Simulation summary

r2SCAN+U gives VOF [P21/c] a magnetic moment of 0.00 μB per atom.

r2SCAN+rVV10 predicts that YCu5S4 [P-1] has a volume of 16.6 Å³ per atom.

DFT (r2SCAN) predicts that the (011) surface of Nb2WCoB3 [Cmcm] has a surface energy of 3.64 J/m².

r2SCAN+rVV10 predicts that GeSiN2S [C2] has a density of 3.66 g/cm³, an energy above competing phases of 64 meV/atom and a cohesive energy of 5.04 eV/atom.

DD-RSH-CAM with spin-orbit coupling predicts that Rb2GeF6 [P42/mnm] has a calculated excess of the least direct gap over the band gap by DD-RSH-CAM of 0.00 eV.

HSEsol predicts that AgHg2Si2F13 [P-1] has a calculated band gap of 3.22 eV.

DFT (r2SCAN) predicts that the (011) surface of MnFeB [C2/m] has a work function of 4.77 eV.

DFT (r2SCAN) gives Y7B [Pmmn] a volume of 29.8 Å³ per atom.

hybrid DFT (HSE06) predicts that CuFeO2 [I-4m2] has a largest atomic moment of 3.76 μB, a magnetisation of 0.00 T and a lead of parallel spins over the best other order of -228.4 meV per magnetic atom. As measured, CuFeO2 (delafosite, R-3m) has an ordered moment of 4.4 μB (for Fe). As measured, CuFeO2 (delafossite, rhombohedral, R-3m) has a saturation moment per atom of 1.25 μB (powder, in a saturating field, 8 K, pulsed-field magnetization).

r2SCAN+rVV10 gives ScAlZrSe5 [Pmn21] a magnetic moment of 0.00 μB per atom.

r2SCAN+U predicts that inverse spinel FeGa2O4 [Imma] has a volume of 10.4 Å³ per atom.

DFT (r2SCAN) predicts that Cu2ZnGe2 [P-3m1] has a magnetic moment of 0.00 μB per atom.

DFT (r2SCAN) predicts that Co2Zn3 [P4132] has a largest atomic moment of 1.68 μB, a magnetisation of 0.59 T, a size of the spin polarisation at Fermi level of 30 % and a lead of parallel spins over the best other order of 70 meV per magnetic atom.

DFT (r2SCAN) gives CaZrSe3 [C2/m] a magnetic moment of 0.00 μB per atom.

r2SCAN+rVV10 gives Ni3AgAs3 [P63/m] a density of 8.12 g/cm³, an energy above competing phases of 139 meV/atom, a cohesive energy of 4.00 eV/atom and a states at Fermi level of 0.37 per eV per atom.

DFT (r2SCAN) predicts that HfTiCr2Mn2 [Imm2] (remark: the magnetic order is undecided) has a largest atomic moment of 2.69 μB, a magnetisation of 0.00 T and a size of the spin polarisation at Fermi level of 3 %.